Calculated properties

1. InPbO2 (P4/mmm, #123): DFT (LDA) near-Fermi-level density of states (DOS, window half-width ≈ 0.2 eV) 0.298 states/eV per atom, mean Fermi velocity ⟨v_F⟩ 5.095 10⁵ m/s
2. InGa3N4 (P63mc, #186), +2.25% shear strain between [1-100] and [0001]: PBE0@PBE calculated bandgap energy 2.91 eV [expt.: InGa3N4 (alloy, P63mc): band gap 2.55 eV (film, 105 nm, 295 K, optical transmission)]
3. Fe3Rh3AsP2 (Pm): MACE-MPA-0 (machine-learned potential) average volume per atom 13.1 Å3/atom
4. stephanite (Ag5SbS4), -1% biaxial strain in the (010) plane: DFT-PBEsol maximum distance from S to its first-shell neighbors 2.860 Å, out-of-plane strain ε_⊥ for the (010) orientation 1.217 %
5. Ag3CuI4 (P-43m, #215), +2.4% biaxial strain in the (110) plane: DFT (r2SCAN) (remark: doubtful: it includes the strain energy of another functional's geometry) E(ε) − E(0) 8.040 meV/atom
6. SnZn3Hf4O12 (Im-3): DFT-PBEsol lattice parameter a 7.778 Å, crystal density 8.616 g/cm^3, mean distance to the closest neighbouring atom 2.079 Å
7. In3NAs2 (P3m1, #156): DFT-PBEsol ΔE_f 0.06 eV atom⁻¹
8. HfZrN2 (P-6m2, #187), P-6m2 order with 50% unlike pairs: DFT-PBEsol lattice parameter a 3.142 Å, c-axis lattice parameter 21.65 Å, crystal density 10.68 g/cm^3, mean distance to the closest neighbouring atom 2.256 Å